Simulation summary

ZrAgAu [I4mm] was studied in HSE06, where its calculated band gap equals 0.00 eV.
Ti4SnGeAs2Te4 [I-42m] (under 4.5 GPa) was studied in rVV10, where its calculated band gap equals 0.00 eV.
Ti2VCN2 [I4/mmm] was studied in PBEsol, where its calculated band gap equals 0.00 eV.
Within HISS, ZrS2 [P6_3mc] (uniaxially strained by +1% along [11-20]) is found to have a calculated band gap of 2.29 eV. In experiments on unstrained ZrS2 (P-3m1), the band gap is 1.78 eV (single crystal, optical absorption).
Within r2SCAN, FeCo4Mn [P6/mmm] (+1.2% uniaxial strain along [0001]) (remark: doubtful) is found to have a calculated band gap of 0.00 eV.
Within PBEsol, MgInBr2Cl [P4/mmm] (+3% [110] uniaxial strain, lateral dimensions fixed) is found to have a calculated band gap of 2.60 eV.
Within HISS+SOC, Cd2ZnSeTe2 [Imm2] is found to have a calculated band gap of 1.56 eV.
Within HSE06, MoPt2-type WPt2 is found to have a calculated band gap of 0.00 eV.
Cu2ZnCl4 [I-42m] was studied in DD-PBE0, where its calculated band gap equals 4.17 eV.
In3Al2As2Bi3 [Imm2] (on the lattice of In3Al2As2Sb3) was studied in r2SCAN, where its calculated band gap equals 0.00 eV.
Within revPBE0, CsNO2 [Imm2] is found to have a calculated band gap of 5.29 eV.
InScAu2Si2 [P-6m2] was studied in SCAN, where its calculated band gap equals 0.00 eV.
Within HSE06, VNi [Pm-3m] is found to have a calculated band gap of 0.00 eV.
Within HSE06, LaTi5Al4 [P4/mmm] is found to have a calculated band gap of 0.00 eV.
orthorhombic GdScO3 (uniaxially strained by -1% along [001]) was studied in HSE06, where its calculated band gap equals 6.18 eV.
Within DD-RSH-CAM, NaC2O2 [C2/m] is found to have a calculated band gap of 5.54 eV.
Within N12-SX, 3R-Lu2CCl2 (under 3 GPa) is found to have a calculated band gap of 1.32 eV.
Within LDA (VWN), In2SeI4 [I4/mmm] is found to have a calculated band gap of 0.67 eV.
BiSBr [P6_3mc] (constrained to the BiSeBr lattice) was studied in HSE06+D3(BJ), where its calculated band gap equals 2.35 eV. As measured, unstrained BiSBr (Pnma) has a band gap of 1.95 eV (experimental value quoted from Springer Materials).
In2Al2NP3 [C2] (constrained to the Ga2Al2NP3 lattice) was studied in HSE06, where its calculated band gap equals 1.32 eV.
Within HSE06, GaAlNP [P-4m2] (remark: doubtful) is found to have a calculated band gap of 0.25 eV.
RbSnInBr6 [P312] was studied in HISS, where its calculated band gap equals 3.38 eV.
Mg2Zn2SSe3 [P3m1] (+2% uniaxial strain along [11-20], other dimensions held) was studied in B1WC, where its calculated band gap equals 2.47 eV.
Cs2GeP2 [Ibam] was studied in r2SCAN, where its calculated band gap equals 1.45 eV.